Calculated properties

r2SCAN+U predicts that MnVO₃ (Cc) (remark: the magnetic order is undecided) has a maximum local moment m_max of 4.10 Bohr magnetons, a μ_0M of 0.22 T and an energy gain of the FM state over the most stable alternative spin configuration of -0.9 meV per magnetic atom.
r²SCAN gives CoF₄ (Cmce) a maximum local moment m_max of 3.24 Bohr magnetons and a μ_0M of 0.94 T.
r²SCAN predicts that Ag₂RuSbO₆ (R3̄) has a maximum local moment m_max of 1.35 Bohr magnetons, a μ_0M of 0.00 T and an energy gain of the FM state over the most stable alternative spin configuration of -143 meV per magnetic atom.
r2SCAN+U predicts that BaLaFe₂O₆ (P4/mmm) has a maximum local moment m_max of 3.74 Bohr magnetons, a μ_0M of 0.00 T, a magnitude of the spin polarisation of the Fermi-level density of states of 0.0 % and an energy gain of the FM state over the most stable alternative spin configuration of -21 meV per magnetic atom.
r²SCAN predicts that Ca5Lu3As6 (R3) has a maximum local moment m_max of 0.10 Bohr magnetons, a μ_0M of 0.03 T, a magnitude of the spin polarisation of the Fermi-level density of states of 57 % and an energy gain of the FM state over the most stable alternative spin configuration of 5 meV per magnetic atom.
GGA-PBE predicts that KVP₂S₇ (C2) has a maximum local moment m_max of 1.57 Bohr magnetons, a μ_0M of 0.00 T and an energy gain of the FM state over the most stable alternative spin configuration of -5 meV per magnetic atom.
r2SCAN+rVV10 predicts that GdZnBr₅ (P4/n) has a maximum local moment m_max of 6.97 Bohr magnetons, a μ_0M of 0.00 T and an energy gain of the FM state over the most stable alternative spin configuration of -1 meV per magnetic atom.
r²SCAN predicts that Mn2NiBi2 (P63mc) has a maximum local moment m_max of 4.09 Bohr magnetons, a μ_0M of 0.90 T, a magnitude of the spin polarisation of the Fermi-level density of states of 48 % and an energy gain of the FM state over the most stable alternative spin configuration of 95 meV per magnetic atom.
r2SCAN+U+rVV10 gives VTcCl₆ (P3̄1c) a maximum local moment m_max of 2.31 Bohr magnetons, a μ_0M of 0.00 T and an energy gain of the FM state over the most stable alternative spin configuration of -78 meV per magnetic atom.
Experimentally, Ba2YFe3O8 (P4/mmm) has an ordered moment of 3.8 μB (for Fe, 10 K, neutron diffraction). r2SCAN+U predicts that Ba₂YFe₃O₈ (P4/mmm) has a maximum local moment m_max of 3.85 Bohr magnetons, a μ_0M of 0.00 T and an energy gain of the FM state over the most stable alternative spin configuration of -252 meV per magnetic atom.
GGA-PBE predicts that MnIr₂ (Pnma) has a maximum local moment m_max of 2.39 Bohr magnetons, a μ_0M of 0.00 T, a magnitude of the spin polarisation of the Fermi-level density of states of 0.0 % and an energy gain of the FM state over the most stable alternative spin configuration of -141 meV per magnetic atom.
r2SCAN+rVV10 predicts that Mn₃Cl₈ (C2/m) (remark: the magnetic order is undecided) has a maximum local moment m_max of 4.36 Bohr magnetons, a μ_0M of 0.14 T, a magnitude of the spin polarisation of the Fermi-level density of states of 17 % and an energy gain of the FM state over the most stable alternative spin configuration of -10.3 meV per magnetic atom.
r²SCAN gives EuPd₂Cd₂ (I4/mmm) a maximum local moment m_max of 6.81 Bohr magnetons, a μ_0M of 0.74 T, a magnitude of the spin polarisation of the Fermi-level density of states of 37 % and an energy gain of the FM state over the most stable alternative spin configuration of 4 meV per magnetic atom.
r²SCAN gives Fe4N3 (P-43m) a maximum local moment m_max of 2.66 Bohr magnetons, a μ_0M of 0.00 T, a magnitude of the spin polarisation of the Fermi-level density of states of 0.0 % and an energy gain of the FM state over the most stable alternative spin configuration of -170 meV per magnetic atom.
r²SCAN predicts that Co3NiSi2 (P21/m) has a maximum local moment m_max of 1.08 Bohr magnetons, a μ_0M of 0.41 T, a magnitude of the spin polarisation of the Fermi-level density of states of 32 % and an energy gain of the FM state over the most stable alternative spin configuration of 14 meV per magnetic atom.
r²SCAN predicts that EuTh(BO₃)₂ (R3̄) (remark: the magnetic order is undecided) has a maximum local moment m_max of 6.76 Bohr magnetons, a μ_0M of 0.59 T and an energy gain of the FM state over the most stable alternative spin configuration of 0.0 meV per magnetic atom.
r2SCAN+U gives Ba₂CrO₄ (Pnma) a maximum local moment m_max of 1.48 Bohr magnetons, a μ_0M of 0.00 T and an energy gain of the FM state over the most stable alternative spin configuration of -1 meV per magnetic atom.
r²SCAN predicts that Ti₂Sb (I4/mmm) has a maximum local moment m_max of 0.58 Bohr magnetons, a μ_0M of 0.00 T, a magnitude of the spin polarisation of the Fermi-level density of states of 0.0 % and an energy gain of the FM state over the most stable alternative spin configuration of -15 meV per magnetic atom.
r²SCAN gives CaUF₆ (P6̄m2) (remark: the magnetic order is undecided) a maximum local moment m_max of 1.65 Bohr magnetons, a μ_0M of 0.23 T and an energy gain of the FM state over the most stable alternative spin configuration of 0.0 meV per magnetic atom.
r2SCAN+U gives Sr₂FeCrO₆ (I4mm) a maximum local moment m_max of 3.69 Bohr magnetons, a μ_0M of 0.60 T and an energy gain of the FM state over the most stable alternative spin configuration of 9 meV per magnetic atom.
Measurements on Sr3NiIrO6 (R-3c) find an ordered moment of 1.5 μB (rhombohedral chain structure (K4CdCl6-type), for Ni, 2 K, neutron powder diffraction). r²SCAN predicts that Sr₃NiIrO₆ (R3̄c) (remark: the magnetic order is undecided) has a maximum local moment m_max of 1.64 Bohr magnetons and a μ_0M of 0.24 T.
Experiment gives Co2MnSn0.5Sb0.5 (alloy, Fm-3m) a saturation moment per atom of 1.315 μB (5 K, SQUID). r²SCAN predicts that Mn₂Co₄SnSb (P4/mmm) has a maximum local moment m_max of 3.49 Bohr magnetons, a μ_0M of 1.22 T, a magnitude of the spin polarisation of the Fermi-level density of states of 81 % and an energy gain of the FM state over the most stable alternative spin configuration of 166 meV per magnetic atom.
r2SCAN+U gives NiMn₃Fe₄O₁₂ (R32) a maximum local moment m_max of 3.92 Bohr magnetons, a μ_0M of 0.00 T and an energy gain of the FM state over the most stable alternative spin configuration of -113 meV per magnetic atom.
r2SCAN+rVV10 predicts that CsCrSnS4 (Pm) has a maximum local moment m_max of 2.77 Bohr magnetons, a μ_0M of 0.00 T and an energy gain of the FM state over the most stable alternative spin configuration of -22 meV per magnetic atom.